Simulation summary

[HSE06 hybrid DFT] triclinic Ga₇N₃Sb₃As (P1, triclinic): mass per unit volume = 6.103 g cm⁻³, avg. NN distance rNN = 2.188 Å, unit cell dimension a = 6.495 Å, cell parameter along the b axis = 6.505 Å, unit-cell parameter c = 6.538 Å, As–neighbour distance averaged over the 4 closest atoms = 2.476 Å
[HSE06 hybrid DFT] trigonal BaInGeH (P3m1, trigonal): calculated min. direct gap = 0.820 eV
[MS1] AlNb2C2 (Immm): E_form = -0.21 eV atom⁻¹
[PET-MAD-S 1.6 (machine-learned potential)] cubic SrAu₄Ag (F-43m, cubic): lowest zone-center optical phonon frequency (negative if imaginary) = 52.31 cm⁻¹
[HSE06 hybrid DFT] rhombohedral SrAg (R-3m, rhombohedral): mean atomic volume = 37.6 Å3/atom [experimental value: SrAg (Pnma): volume 31.64 Å³/atom (diffraction)]
[r2SCAN meta-GGA] monoclinic InGaAl₂SbAs₃ (Cm, monoclinic): calculated VBM–CBM gap = 0.67 eV
[DSH] hexagonal barium zinc oxysulfide (P6₃mc, hexagonal): calculated VBM–CBM gap = 4.37 eV [experimental value: BaZnOS (Cmcm): band gap 3.9 eV (powder, diffuse reflectance)]
[r2SCAN meta-GGA] orthorhombic Zn₄SSeTe₂ (Pmm2, orthorhombic): mass per unit volume = 6.318 g cm⁻³, avg. NN distance rNN = 2.613 Å, unit cell dimension a = 3.818 Å, cell parameter along the b axis = 5.461 Å, unit-cell parameter c = 7.913 Å, average nearest-neighbor distance at the 6-coordinate Zn site = 2.752 Å
[GFN1-xTB (tight binding)] tetragonal In₂Ga₃AlP₆ (P-4m2, tetragonal): bulk modulus = 72 GPa
[AM05] orthorhombic NaLi₃Cl₄ (Imm2, orthorhombic): average electronic part of the relative permittivity = 2.459, long-wavelength refractive index n∞ averaged over polarisation directions = 1.568
[rigid-ion Morse (force field)] zinc aluminate spinel (Fd-3m, cubic), biaxial ε∥ = -1%, (001) plane: mean atomic volume = 9.3 Å3/atom [experimental value: unstrained ZnAl2O4 (Fd-3m): volume 9.46 Å³/atom (diffraction)]
[HSE06 hybrid DFT] cubic Mg₆TiO₈ (Fm-3m, cubic) (remark: without LO-TO splitting): top zone-centre optical mode = 685 cm⁻¹
[GGA-PBEsol] orthorhombic Hf₂ZrTiN₄ (Pmmm, orthorhombic): bulk modulus = 280 GPa
[GGA-PBEsol] orthorhombic Al₃BP₄ (Amm2, orthorhombic): E_form = -0.35 eV atom⁻¹
[GGA-PBEsol] tetragonal MnIrCu₂ (I4/mmm, tetragonal): lowest zone-center optical phonon frequency (negative if imaginary) = 156.2 cm⁻¹
[r2SCAN meta-GGA] TaAg2In (F-43m) (remark: doubtful: two programs disagree under PBEsol): dimensionless electron–phonon coupling λel-ph = 0.389
[GW (G₀W₀@PBEsol)] monoclinic Cu₂CaSiS₃Se (Cm, monoclinic): calculated VBM–CBM gap = 2.33 eV
[B3LYP] triclinic AlGa₃S₆ (P1, triclinic): lowest zone-center optical phonon frequency (negative if imaginary) = 79.98 cm⁻¹
[MACE-MPA-0 (machine-learned potential)] tetragonal Fe₄Pd₅ (I4/mmm, tetragonal): lowest zone-center optical phonon frequency (negative if imaginary) = 75.47 cm⁻¹
[DFT-LDA] Cd2BeZnS3Se (Pm) (remark: doubtful: it includes the strain energy of another functional's geometry): alloy formation enthalpy from the Amm2 parent compounds Cd₂Zn₂S₃Se and Cd₂Be₂S₃Se = 11.68 meV per atom
[GGA-PBEsol] monoclinic Ba₄AsI₅ (C2/m, monoclinic): mean atomic volume = 46.8 Å3/atom
[r2SCAN meta-GGA] MgLu3O (R-3m), on the lattice of MgGd3O: density of electronic states g(E) within roughly 0.4 eV on either side of the Fermi level = 0.683 states/eV per atom, highest Gamma-point phonon wavenumber of the calculated cell = 263.3 cm⁻¹
[GGA-PBEsol] tetragonal CuZr₂Sb₃ (P-4m2, tetragonal): mean atomic volume = 21.4 Å3/atom [experimental value: volume 22.51 Å³/atom (diffraction)]
[PBEsol+SOC] cubic Fe₂Co (Fd-3m, cubic): total magnetic moment per atom = 1.77 μ_B/atom
[PET-OMat-S (machine-learned potential)] tetragonal HfTiMoAg (P4mm, tetragonal): lowest zone-center optical phonon frequency (negative if imaginary) = 93.67 cm⁻¹
[rVV10] Al2Se5 (C2/m), -3% uniaxial strain along [010], other dimensions held: calculated VBM–CBM gap = 1.25 eV
[HISS] cubic barium stannate (Pm-3m, cubic): calculated VBM–CBM gap = 3.96 eV [experimental value: band gap 3.1 eV (perovskite)]
[SCAN] ZrVSe3Te (P3m1): total magnetic moment per atom = 0.19 μ_B/atom
[r2SCAN+D3(BJ)] thortveitite-type In2Ge2O7 (C2/m), +1.5% biaxial strain in the (001) plane: calculated VBM–CBM gap = 2.67 eV [experimental value: unstrained In2Ge2O7 (C2/m): band gap 4.43 eV]
[HSE06 hybrid DFT] tetragonal Li₂RaGeSe₄ (I-42m, tetragonal), biaxial ε∥ = +0.8%, (001) plane: strain perpendicular to the (001) plane = -0.836 %
[r2SCAN+rVV10] Rh5Cd (P4/mmm): mean atomic volume = 14.4 Å3/atom
[B3PW91] trigonal Ca₂AsH (P-3m1, trigonal): calculated min. direct gap = 2.098 eV